Calculated properties

We ran r2SCAN+rVV10 on RuPd3P5 (space group P2_1/c) and found that its ρ_calc is 6.78 g/cc, its energy relative to the most stable decomposition products is 143 meV per atom, its crystal binding energy relative to isolated atoms is 4.62 eV per atom and its DOS at the Fermi level is 0.28 per eV per atom.
When Fr2RbSb (space group F-43m) is calculated with r2SCAN+rVV10, the G-modulus is 6 GPa and the Young modulus is 16 GPa.
When LuMoO4 (space group C2/c) is calculated with r2SCAN+U, the energy lowering from the most stable collinear to a spiral spin structure is 0.0 meV per magnetic atom, the canting angle from collinear alignment of the spin spiral's closest spins that rotate relative to each other is 0.00 degrees and the turn angle per unit length of the magnetic spiral is 0 ° per nm.
We ran r2SCAN+rVV10 on SnIrO4 (space group I4_1md) and found that its cell volume per atom is 11.3 Å³/atom.
When Mo3BN5 (space group Cm) is calculated with DFT-r2SCAN, the largest site-resolved magnetic moment is 0.60 μ_B, the saturation magnetic polarisation Js is 0.03 T, the magnitude of the spin polarization at the Fermi level is 53 % and the E(lowest non-FM order) − E(FM) is -11 meV per magnetic atom.
We ran DFT-r2SCAN on Heusler Co2MnGa and found that its magnetic moment is 1.10 μB per atom. Experimentally, it has a saturation moment per atom of 0.975 μB (L2_1 full Heusler, single crystal, 50 K, vibrating sample magnetometry).
We ran r2SCAN+U on vanadium dioxide (VO2) (space group I-4) and found that its ρ_calc is 2.01 g/cc. Experiment gives VO2 (monoclinic, P21/c) a density of 4.65 g/cm³ (X-ray density).
We ran r2SCAN+rVV10 on CuSc2O4 (space group P2_1/c) and found that its ρ_calc is 4.68 g/cc, its energy relative to the most stable decomposition products is 48 meV per atom and its crystal binding energy relative to isolated atoms is 6.40 eV per atom.
When ScRh3O6 (space group P-3m1) is calculated with DFT-r2SCAN, the cell volume per atom is 12.9 Å³/atom.
We ran DFT-r2SCAN on PtSiO4 (space group P-31m) and found that its cell volume per atom is 14.3 Å³/atom.
When ordered FeGe0.2Si0.8 (space group R-3m) is calculated with DFT-r2SCAN, the ρ_calc is 7.38 g/cc, the energy relative to the most stable decomposition products is 106 meV per atom, the crystal binding energy relative to isolated atoms is 4.72 eV per atom and the DOS at the Fermi level is 0.09 per eV per atom.
When PtAuZnGa3(203) (space group P4/nmm) is calculated with DFT-r2SCAN, the surface energy σ is 0.89 J m⁻².